r²SCAN gives orthorhombic barium disilicide (Pnma) (+0.8% biaxial strain in the (010) plane) (remark: without LO-TO splitting) an ω_max(Γ) of 504 cm⁻¹. Experimentally, BaSi2 (orthorhombic, Pnma) has a highest zone-centre phonon of 486 cm⁻¹ (film, Raman microscopy).

GGA-PBEsol gives Mg4ZnTe5 (I-4m2) a calculated bandgap energy of 1.91 eV.